DFT results

* PtSSe [P3m1]: rev-vdW-DF2 lattice constant a 3.687 Å, lattice constant c 4.894 Å, density 8.823 g/cm³, mean distance to the nearest neighbour 2.463 Å, mean spacing of the layers 4.894 Å
* ordered Hf$_{0.8}$Zr$_{0.2}$N [Cm], neutral Hf monovacancy (site 1 of 4), 30-atom cell: DFT-r2SCAN density of states within about 0.4 eV of the Fermi level 0.275 states/eV per atom
* B2 YZn [Pm-3m]: DFT-PBE density of states within about 0.4 eV of the Fermi level 0.916 states/eV per atom, Drude plasma energy (mean over directions) 4.161 eV, resistivity times mean free path, ρλ (mean over directions) 10.83 10⁻¹⁶ Ω m²
* rock-salt HfN: DFT (LDA) density of states within about 0.2 eV of the Fermi level 0.286 states/eV per atom, mean Fermi velocity 11.55 10⁵ m/s
* PtCdF$_{6}$ [R-3], neutral F interstitial, 32-atom cell, from the pure elements: DFT-PBEsol defect formation energy 0.39 eV
* Ta$_{2}$SrBa$_{3}$O$_{9}$ [P-3m1]: DFT-PBE volume 16.0 Å³/atom; vs measured: Ta2SrBa3O9 (P63/mmc): volume = 16.34 Å³/atom (diffraction)
* ordered NaZn$_{0.25}$Hg$_{0.75}$As [I-42m]: PET-OMat-S (machine-learned potential) highest zone-centre vibration of the computed cell 168.8 cm⁻¹, energy of mixing from NaZnAs and NaHgAs in the P4/nmm structure 9.051 meV/atom
* Pb$_{2}$Mo (0001) surface [P6$_{2}$22], 12.6 Å film: DFT-r2SCAN work function 4.14 eV
* Zn$_{3}$Ni$_{2}$Si [Fd-3m], neutral Ni monovacancy, 24-atom cell: DFT-PBEsol (remark: doubtful) density of states within about 0.4 eV of the Fermi level 0.320 states/eV per atom
* Ti$_{3}$CN$_{2}$ [C2/m]: DFT (LDA) (remark: doubtful: it includes the strain energy of another functional's geometry) energy of formation -1.83 eV/atom
* AlVC2 [R3m], neutral Al interstitial, 28-atom cell, from the pure elements: DFT-PBEsol defect formation energy 0.30 eV
* ordered ScTa$_{0.5}$Nb$_{0.5}$O$_{4}$ [P1]: SevenNet-l3i5 (machine-learned potential) volume 11.4 Å³/atom
* body-centered cubic K (110) surface, 14.9 Å film: DFT-PBE work function 2.38 eV; vs measured: work function = 2.39 eV (single crystal, (110) face)
* LaYN2 [P4/mmm]: DFT-PBE energy of mixing from LaN and YN in the Fm-3m structure 83.61 meV/atom
* SnSi$_{5}$ [C2/m]: PET-OMAD-S (machine-learned potential) energy of formation 0.08 eV/atom
* Bi3SbTe6 [Cm], sheet, 1 layer: r²SCAN+D4 calculated band gap 1.14 eV
* MnP-type NiSi [Pnma], (001) surface, 11.2 Å film: revPBE (remark: doubtful: it includes the strain energy of another functional's geometry) surface energy 1.72 J/m2
* ordered Cd$_{0.5}$Zn$_{0.5}$O (11-20) surface [R3m], 3.4 Å film: DFT-HSE06 calculated band gap 2.92 eV
* NiFeB$_{2}$ (010) surface [Amm2], 5.7 Å film: RPBE (remark: doubtful) work function 4.26 eV
* C54 TiSi2 [Fddd], (001) surface, 6.4 Å film: DFT-r2SCAN work function 3.78 eV; vs measured: TiSi2 (Fddd): work function = 4.1 eV
* Ni$_{4}$CoLa [Cmmm]: DFT-PBEsol energy of formation -0.20 eV/atom; vs measured: Ni4CoLa (CaCu5 type, P6/mmm): formation enthalpy = -147.3 kJ/mol (298 K)
* Cd$_{4}$YSbS$_{2}$O$_{2}$ [P4/mmm]: MACE-MPA-0 (machine-learned potential) shear modulus (Hill average) 19.35 GPa, Young's modulus (Hill average) 52.27 GPa, elastic constant C11 93.90 GPa, elastic constant C12 44.91 GPa, elastic constant C13 31.31 GPa, elastic constant C33 123.8 GPa
* c-Si (001) surface, 5.4 Å film, hydrogen-capped: DFT-HSE06 calculated band gap 2.77 eV; vs measured: bulk Si (diamond structure, Fd-3m): band gap = 1.1 eV (0 K)
* ordered AlP$_{0.5}$As$_{0.5}$ [R3m]: DFT-PBE lattice constant a 3.975 Å, lattice constant c 19.48 Å, density 2.988 g/cm³, mean distance to the nearest neighbour 2.412 Å, shortest distance between two atoms 2.389 Å
* chalcopyrite MgSiN$_{2}$ (110) surface, 4.9 Å film: AM05 (remark: doubtful) electron affinity 3.40 eV
* SnWS$_{2}$Se$_{2}$ [P3m1], Mo on the W site, 1 in 4: DFT (LDA) (remark: doubtful: it includes the strain energy of another functional's geometry) substitution energy -0.42 eV
* WS2, Se substituting for S in a sheet, 1 in 24: vdW-DF-cx (remark: doubtful) electron affinity 3.92 eV
* WCaO$_{4}$ [I4$_{1}$/a]: PET-MAD-S 1.6 (machine-learned potential) volume 13.0 Å³/atom; vs measured: volume = 13.03 Å³/atom (diffraction)
* W$_{2}$TaCN$_{2}$ [Amm2]: DFT-PBE lowest optical phonon at the zone centre (negative if imaginary) 176.4 cm⁻¹
* PtBaSi$_{3}$ (100) surface [I4mm], 8.8 Å film: DFT-PBE (remark: doubtful: it includes the strain energy of another functional's geometry) surface energy 0.75 J/m2
* matlockite-type PbFBr (100) surface, 6.2 Å film: DFT-PBEsol surface energy 0.35 J/m2
* Bi$_{3}$SbSeTe$_{5}$ [Cm]: rVV10 energy of formation -0.21 eV/atom